Computed values

r²SCAN gives zinc-blende BeSe ((001) in-plane biaxial strain of +1%) a static permittivity of 7.5. r²SCAN predicts that trigonal Pd9CdIn2 in P-3m1, No. 164 has an energy of formation of -0.41 eV/atom. GGA-PBEsol predicts that tetragonal BaFe2Si2N in I4/mmm, No. 139 has a density of states within about 0.2 eV of the Fermi level of 0.599 states/eV per atom, a spin polarisation near the Fermi level of -26.91 %, a shear modulus (Hill average) of 37.86 GPa, a Young's modulus (Hill average) of 103.2 GPa, an elastic constant C11 of 177.0 GPa and an elastic constant C12 of 122.5 GPa. PBEsol+DMFT predicts that tetragonal CaMnSn in P4/nmm, No. 129 has a largest lasting moment of a d shell in the paramagnet of 4.645 μB and a largest instantaneous moment of a d shell of 4.688 μB. GGA-PBEsol gives TaNbMo6 in P4/mmm (+1% biaxial strain in the (100) plane) a lowest optical phonon at the zone centre (negative if imaginary) of 128.2 cm⁻¹. DFT-LDA predicts that tetragonal Ta4Au in I4/m, No. 87 ((110) in-plane biaxial strain of +2%) has a volume of 17.5 Å³/atom. WC gives trigonal Si3C in P3m1, No. 156 (under an applied pressure of 15 GPa) a volume of 12.8 Å³/atom. DFT-LDA gives tetragonal Zr2MoCu in P4/mmm, No. 123 a density of states within about 0.2 eV of the Fermi level of 0.850 states/eV per atom and a mean Fermi velocity of 3.715 10⁵ m/s. GGA-PBEsol predicts that monoclinic Ga4Al2N4SbP in Cm, No. 8 ((100) biaxial strain, ε∥ = +3%, ε⊥ = 0) has a lowest optical phonon at the zone centre (negative if imaginary) of 89.94 cm⁻¹. GGA-PBEsol predicts that monoclinic Sr3Ca3GeO8 in C2/m, No. 12 ((001) in-plane biaxial strain of -1.5%) has an energy relative to the unstrained cell of 5.188 meV/atom and a mean in-plane stress, positive in tension of -3.795 GPa. AM05 predicts that cubic ordered Ni2Sn0.5Si0.5O4 in F-43m, No. 216 has a net moment of 0.57 μB/atom. HISS predicts that Rb2AuCuSe2 in C2/m (+1% uniaxial strain along [001]) has a calculated band gap of 2.65 eV. SCAN gives monoclinic Cu2ZnGeS3Te in Cm, No. 8 (remark: doubtful: it includes the strain energy of another functional's geometry) an energy of formation of -0.43 eV/atom. r²SCAN+D3(BJ)-ATM gives tetragonal K5RbOTe2 in I4mm, No. 107 a volume of 33.4 Å³/atom. r²SCAN gives hexagonal AuAg4In3 in P-6m2, No. 187 an energy of formation of 0.04 eV/atom. PET-MAD-S 1.6 (machine-learned potential) predicts that KIF6 in R-3 has a bulk modulus of 20 GPa. r²SCAN gives trigonal Rh3Ag2Sb in P-3m1, No. 164 an energy of formation of -0.05 eV/atom. HSE gives hexagonal Zr2CSb in P6_3/mmc, No. 194 (remark: doubtful: it includes the strain energy of another functional's geometry) an energy of formation of -0.94 eV/atom. DFT-LDA predicts that tetragonal NiGe in P4/nmm, No. 129 has a calculated band gap of 0.00 eV. HSE predicts that monoclinic ordered Al0.25In0.75As0.25Sb0.75 in Cm, No. 8 has a calculated band gap of 0.68 eV. SCAN0 gives cubic RbBaAs in F-43m, No. 216 a calculated smallest direct gap of 2.565 eV. r²SCAN+D3(BJ) gives antiperovskite Ca3SnO in Pm-3m, No. 221 a volume of 22.0 Å³/atom. Measurements on it find a volume of 22.59 Å³/atom (diffraction). r²SCAN predicts that cubic BaSrMgWO6 in F-43m, No. 216 (under an applied pressure of 7.5 GPa) has a volume of 12.3 Å³/atom. r²SCAN predicts that trigonal MgBe5S2Te4 in P3m1, No. 156 (remark: without LO-TO splitting) has a top optical phonon of 611 cm-1.